First-principles data

Formula, Symmetry, Case, Functional, Result, observed
RhIr3S6, "R3, No. 146", compare: mixture, PBEsol against the same mixture, energy in PBEsol above the mixture of its competing phases 9 meV per atom, -
La2FeO5, "Cmc2_1, No. 36", -, r2SCAN+U, density 6.78 g/cm³; energy above competing phases 84 meV/atom; states at Fermi level 0.14 per eV per atom, -
NaMnO2, "Pnma, No. 62", -, r2SCAN+U+rVV10, largest atomic moment 3.29 μB; magnetisation 0.00 T; lead of parallel spins over the best other order -46 meV per magnetic atom, "NaMnO2 (C2/m): ordered moment = 2.92 μB (for Mn, neutron powder diffraction)"
RhPdAl2, "P4/mmm, No. 123", -, DFT (r2SCAN), energy of formation -1.0 eV per atom, -
Mg2RuH4, "Cmcm, No. 63", -, r2SCANh, theoretical least direct gap 2.96 eV; density 3.68 g/cm³; energy above competing phases -45 meV/atom, -
TlLaSe2, "Fm-3m, No. 225", -, HSEsol, theoretical least direct gap 1.62 eV; density 8.16 g/cm³, -
Y2Co12Ni5, "Cm, No. 8", -, DFT (PBEsol), energy of formation -0.1 eV per atom, -
SnReCl8, "P2, No. 3", -, r2SCAN+rVV10, volume 26 Å³ per atom, -